compound & symmetry & case & method & remark & result & experimental value \\
\hline
AsHfP$_2$Ta$_2$ & Amm2 & - & DFT-HSE06 & doubtful: it includes the strain energy of another functional's geometry & formation energy -1.0 eV per atom & - \\
CrHf$_4$W & P4/mmm & - & DFT-HSE06 & - & formation energy 0.2 eV per atom & - \\
hexagonal La$_2$O$_3$ & - & +2.4% biaxial strain in the (10-10) plane & DFT-r2SCAN & - & lowest optical phonon frequency at Γ (imaginary shown as negative) 97.45 1/cm & - \\
AlMoPt$_6$ & P4/mmm & - & DFT-PBEsol & - & stiffness matrix element C33 370.5 GPa; stiffness matrix element C44 118.3 GPa; Voigt-Reuss-Hill Poisson ratio ν$_{VRH}$ 0.332; longitudinal sound speed in the polycrystalline material 4.734 km/s; shear sound speed (polycrystalline) 2.375 km/s; Debye temperature derived from elastic moduli 322.8 K & - \\
CCsFO$_3$Sr & P$\bar{6}$m2 & - & vdW-DF2 & - & formation energy -2.7 eV per atom & - \\
Cu$_7$Zn & Fm$\bar{3}$m & - & vdW-DF-cx & - & density of states within about 0.2 eV of the Fermi energy 0.300 states/eV per atom & - \\
F$_6$MnSn & Fm$\bar{3}$m & - & DFT-HSE06 & not the ground state & ρ$_{calc}$ 3.519 g/cm³; avg. NN distance r$_{NN}$ 1.986 Å; a-axis lattice constant 8.158 Å; mean distance between the tin site and the 6 closest atoms 1.968 Å & F6MnSn (LiSbF6 type, R-3): density = 3.98 g/cm³ (pycnometry) \\
GeS$_2$ & I4/mcm & - & DFT-HSE06 & - & mean atomic volume 19 Å³ per atom & GeS2 (I-42d): volume = 22.88 Å³/atom (diffraction) \\
Al$_3$Co$_4$Ni$_2$Pt$_2$Si & Fmm2 & - & DFT-PBEsol & - & mean interatomic distance between aluminum and its 8 nearest neighbouring atoms 2.390 Å & - \\
ZrMoSe3Te & P3m1 & - & r2SCAN+rVV10 & - & mean atomic volume 24 Å³ per atom & - \\
NaI2 & C2/m & - & RS-DDH & - & theoretical E$_g$ (direct) 3.453 eV & - \\
Mg$_5$O$_6$Ta & C2/m & - & DFT-HSE06 & doubtful: a missing or small moment may come from starting with too little spin, or none & mean atomic volume 10 Å³ per atom & - \\
AsIn$_3$PSb & Imm2 & - & DFT-PBEsol & - & bulk elastic modulus 54 GPa & - \\
PbSeSnTe$_3$Zn$_2$ & Pm & - & r2SCAN+rVV10 & - & mean atomic volume 31 Å³ per atom & - \\
GeS$_2$Sc$_3$ & P$\bar{3}$m1 & - & DFT-PBEsol & - & ρ(300 K) 41 μΩ·cm & - \\
GePdS$_2$Se & C2/m & - & rVV10 & - & mean atomic volume 23 Å³ per atom & - \\
BaZnO2 & P3121 & - & DFT-HSE06 & - & mean atomic volume 17 Å³ per atom & volume = 16.84 Å³/atom (diffraction) \\
Cu$_2$NiO$_4$Si & P2/m & +1.6% uniaxial strain along [001] & LAK & - & largest on-site spin moment 1.648 μB & - \\
ordered PbSe$_{0.6}$Te$_{0.4}$ & Immm & - & DFT-PBEsol & without LO-TO splitting & maximum zone-center phonon frequency (no LO-TO splitting) 137 1/cm & - \\
Zr6Zn2P & P-62m & - & PET-MAD-S 1.6 (machine-learned potential) & - & bulk elastic modulus 103 GPa & - \\
Bi$_4$Sb$_2$Se$_3$ & P$\bar{3}$m1 & - & PET-MAD-S 1.6+D3(BJ) (machine-learned potential) & - & Hill-averaged shear modulus G$_H$ 21.84 GPa; Young's modulus E in the Hill approximation 56.43 GPa; stiffness matrix element C11 88.27 GPa; stiffness matrix element C12 32.62 GPa; stiffness matrix element C13 34.52 GPa; stiffness matrix element C33 47.00 GPa & - \\
ordered Ba$_{1.5}$Sr$_{0.5}$SnS$_4$ & C2 & - & DFT-HSE06 & - & mean interatomic distance between strontium and its 7 nearest neighbouring atoms 3.159 Å; mean interatomic distance between barium and its 7 nearest neighbouring atoms 3.283 Å & - \\
B$_2$CPt$_2$Sr & I4/mmm & - & DFT-PBEsol & - & density of states within about 0.2 eV of the Fermi energy 0.145 states/eV per atom; Hill-averaged shear modulus G$_H$ 78.39 GPa; Young's modulus E in the Hill approximation 206.1 GPa; stiffness matrix element C11 261.1 GPa; stiffness matrix element C12 161.2 GPa; stiffness matrix element C13 126.4 GPa & - \\
AlNaSe$_4$Sn & I$\bar{4}$ & - & PET-OMat-S (machine-learned potential) & - & bulk elastic modulus 18 GPa & - \\
ordered Cd$_{0.25}$Zn$_{0.75}$Te & P$\bar{4}$m2 & -1.6% biaxial strain in the (001) plane & DFT-PBEsol & - & strain energy per atom 2.846 meV per atom; ⟨σ$_∥$⟩ (tension positive) -0.988 GPa & - \\
Bi$_2$O$_2$S & Pnnm & - & DFT-r2SCAN & - & a-axis lattice constant 3.922 Å; unit-cell edge length b 11.96 Å; length of lattice vector c 3.849 Å; ρ$_{calc}$ 8.864 g/cm³; avg. NN distance r$_{NN}$ 2.368 Å; shortest S–neighbor distance in the first coordination shell 3.001 Å & a = 3.874 Å (X-ray diffraction, on the paper's own axes) \\
C2GeSi7 & Imm2 & - & PET-OMat-S (machine-learned potential) & - & mean atomic volume 16 Å³ per atom & - \\
K2Ag4BiAs & Pmm2 & - & PET-MAD-S 1.6 (machine-learned potential) & - & formation energy -0.2 eV per atom & - \\
CrB-type GeY & - & -3.6% uniaxial strain along [100] & DFT-PBEsol & - & mean atomic volume 22 Å³ per atom & - \\
CN$_3$Ti$_2$V$_2$ & Cmmm & - & DFT (LDA) & - & mean atomic volume 9 Å³ per atom & - \\
MgCdV2O7 & C2 & - & PET-OMAD-S (machine-learned potential) & - & Hill-averaged shear modulus G$_H$ 26.80 GPa; Young's modulus E in the Hill approximation 73.38 GPa; highest Γ-point phonon frequency of the simulation cell 909.3 1/cm; Voigt-Reuss-Hill Poisson ratio ν$_{VRH}$ 0.369; longitudinal sound speed in the polycrystalline material 5.625 km/s; shear sound speed (polycrystalline) 2.565 km/s & - \\
AlB$_2$ & P6/mmm & +2.4% uniaxial strain along [11-20] & DFT-r2SCAN & - & lowest optical phonon frequency at Γ (imaginary shown as negative) 269.0 1/cm & - \\